DFT results

We ran BEEF-vdW on HfZr3SnO10 (R3m, rhombohedral) and found that its theoretical direct band gap is 3.268 eV.

When C2H8Cl2N4O2Zn (P-1, triclinic) is calculated with HSE06+D3, the theoretical direct band gap is 6.488 eV and the hole conductivity effective mass (directional harmonic mean) is 4.899 m0.

We ran hybrid DFT (HSE06) on Mg2C3 (C2/m) and found that its theoretical direct band gap is 3.132 eV.

We ran hybrid DFT (HSE06) on Sc2Ga4AlInO12 (C2, monoclinic) and found that its theoretical direct band gap is 4.596 eV.

We ran hybrid DFT (HSE06) on Ag2SnS2Te (Cmc21, orthorhombic) (ε_[100] = +1%, uniaxial) and found that its theoretical direct band gap is 1.205 eV, its strain energy E_s is 0.326 meV per atom and its uniaxial stress (+ tensile, − compressive) is 0.417 GPa.

We ran MS0 on CaK2Se2 (P-3m1, trigonal) ((10-10) plane strained biaxially by +1.6%, remaining dimensions unchanged) and found that its theoretical direct band gap is 2.723 eV.

When CaScAgTe3 (Cmcm) is calculated with PBE0-1/3, the theoretical direct band gap is 2.303 eV.

We ran hybrid DFT (HSE06) on TlTaF6 (R-3) (remark: doubtful: it relaxed to a cell whose proportions differ from the given one's by over 8%) and found that its theoretical direct band gap is 6.449 eV and its hole conductivity effective mass (directional harmonic mean) is 1.156 m0.

When PbMgSeTe (P2/m) is calculated with DFT (PBEsol), the theoretical direct band gap is 0.328 eV.

When Ga4Al2P3As3 (Pm, monoclinic) (+3.6% strain along [100], no Poisson relaxation) is calculated with HSE06@PBE, the theoretical direct band gap is 1.723 eV.

We ran N12 on ZnInPS (R3m, rhombohedral) and found that its theoretical direct band gap is 1.144 eV.

We ran DD-RSH-CAM on C5H5BO4 (P21/c, monoclinic) and found that its theoretical direct band gap is 5.340 eV.

When AgSnGaF6 (P3, trigonal) is calculated with DFT (LDA), the theoretical direct band gap is 3.621 eV.

Measurements on unstrained Si (Cmcm) find a smallest direct gap of 1.39 eV (powder, optical absorption edge). When open-framework silicon (Si24) (+3.38% [010]/[100] shear strain) is calculated with hybrid DFT (HSE06), the theoretical direct band gap is 1.097 eV, the strain energy E_s is 4.179 meV per atom and the shearing stress (τ) is 1.833 GPa.

Experiment gives SiC (cubic, F-43m) a smallest direct gap of 6.0 eV (300 K). We ran hybrid DFT (HSE06) on 4H-silicon carbide (P63mc, hexagonal) (P63mc (form 2) before relaxation) and found that its theoretical direct band gap is 4.375 eV.

We ran hybrid DFT (HSE06) on Al4S4SeTe (C2/m, monoclinic) and found that its theoretical direct band gap is 1.970 eV and its 50th-percentile optical transition energy is 4.749 eV.

When YSc3O6 (R-3, rhombohedral) is calculated with vdW-DF, the theoretical direct band gap is 4.209 eV.

We ran GW (G₀W₀@HSE06) on KYHfTiO6 (F-43m, cubic) (at a pressure of 2 GPa) and found that its theoretical direct band gap is 4.339 eV.

We ran HSEsol on Rb3CoH6 (Fm-3m) (at 3 GPa) and found that its theoretical direct band gap is 4.554 eV and its 50th-percentile optical transition energy is 9.961 eV.

When LuI3O9 (P21/c, monoclinic) (keeping the EuI3O9 lattice) is calculated with hybrid DFT (HSE06), the theoretical direct band gap is 5.383 eV.

We ran HSE06+D3(BJ) on TiSTe (P3m1, trigonal) (keeping the HfSTe lattice) and found that its theoretical direct band gap is 0.473 eV.

We ran DFT (r2SCAN) on Ti2ZrGeO8 (I-42m, tetragonal) (keeping the Hf2ZrGeO8 lattice) and found that its theoretical direct band gap is 2.791 eV.

In the lab, NaCl (rocksalt, Fm-3m) shows a band gap of 8.4 eV (80 K, direct, Γ15(3/2)-Γ1 interband threshold, optical absorption). When NaCl (R3m) is calculated with DD-r2SCANH, the theoretical direct band gap is 8.776 eV.

When BiSnPS6 (R3, rhombohedral) is calculated with LAK, the theoretical direct band gap is 1.339 eV.